When La1 Lu1 Se3 (Cmcm, no. 63) is calculated with r²SCAN, the K_0 is 68 GPa.
We ran HSE on Na3MgNbO5 (P-1) and found that its computed E_gap is 5.5 eV.
When Ga1 In1 Se2 (Pm, no. 6) is calculated with r²SCAN, the clamped-ion permittivity ε_∞ computed with the r2SCAN functional is 7.07.
When Hf2 Ni1 Te4 (Pm, no. 6) is calculated with r²SCAN+rVV10, the ρ is 7.86 g/cm3, the cohesive energy is 4.90 eV/atom and the D(E_F) is 0.065 per eV per atom.
When F6 Mn1 Ni1 (R-3, no. 148) is calculated with r²SCAN+rVV10 (remark: the magnetic order is undecided), the total magnetic moment per atom is 0.1 Bohr magnetons per atom. Measurements on it find a saturation moment per atom of 0.569 μB (LiSbF6 type, 4.2 K, magnetization vs 1/H).
When K1 P2 Rh2 (I4/mmm, no. 139) is calculated with r²SCAN, the average volume per atom is 20 Å3/atom. As measured, it has a volume of 19.59 Å³/atom (diffraction).
We ran r²SCAN+rVV10 on Pd1 Rb2 S4 Se2 (P4_2/m, no. 84) and found that its ρ is 3.91 g/cm3, its energy relative to the most stable decomposition products is 35 meV atom⁻¹ and its cohesive energy is 3.28 eV/atom.
We ran r²SCAN on Ag3 F8 (C2/m, no. 12) (remark: the magnetic order is undecided) and found that its total magnetic moment per atom is 0.0 Bohr magnetons per atom.